{"formula": "Ga2In4YLu", "sg": "#25", "xc": "SevenNet-0 (machine-learned potential)", "remark": "without LO-TO splitting", "highest zone-center phonon [cm-1]": 122}
{"formula": "tantalum disulfide", "case": "two-dimensional structure, isotropic in-plane strain of +1.5%", "xc": "DFT-PBE", "remark": "without LO-TO splitting", "highest zone-center phonon [cm-1]": 381}
{"formula": "ordered Ge0.125Si0.875", "sg": "#6", "case": "under uniaxial strain of -1.2% in the [001] direction", "xc": "DFT (r2SCAN)", "lattice constant a [Å]": 6.371, "lattice constant b [Å]": 3.860, "lattice constant c [Å]": 6.582, "density [g/cm³]": 2.762, "mean distance to the nearest neighbour [Å]": 2.344, "shortest distance from Ge to its first shell of neighbours [Å]": 2.377}
{"formula": "cubic cesium lead bromide", "sg": "#221", "case": "under 2 GPa", "xc": "DFT-PBE", "volume [Å³/atom]": 39.8, "experiment": "CsPbBr3 (Pm-3m) at ambient pressure: volume = 40.45 Å³/atom (diffraction)"}
{"formula": "In2NP", "sg": "Pmc21", "case": "-2% uniaxial strain along [100]", "xc": "DFT-PBEsol", "lattice constant a [Å]": 3.753, "lattice constant b [Å]": 6.700, "lattice constant c [Å]": 6.287, "density [g/cm³]": 5.769, "mean distance to the nearest neighbour [Å]": 2.261, "shortest distance from In to its first shell of neighbours [Å]": 2.173}
{"formula": "selenium monosulfide", "sg": "#1", "case": "67% unlike-species pairs, P1 ordering", "xc": "PET-MAD-S 1.6 (machine-learned potential)", "remark": "doubtful: it includes the strain energy of another functional's geometry", "formation energy [eV/atom]": 0.07}
{"formula": "ScFeGe", "sg": "P-62m", "case": "spins ferromagnetic", "xc": "DFT-PBE", "lattice constant a [Å]": 6.482, "lattice constant c [Å]": 3.968, "density [g/cm³]": 5.985, "mean distance to the nearest neighbour [Å]": 2.583, "experiment": "ScFeGe (hexagonal Fe2P-type, P-62m): a = 6.541, c = 3.89 Å (single crystal, powder X-ray diffraction)"}
{"formula": "NaV2O5", "sg": "Pmn21", "xc": "DFT (r2SCAN)", "largest spin moment on one atom [μB]": 0.880}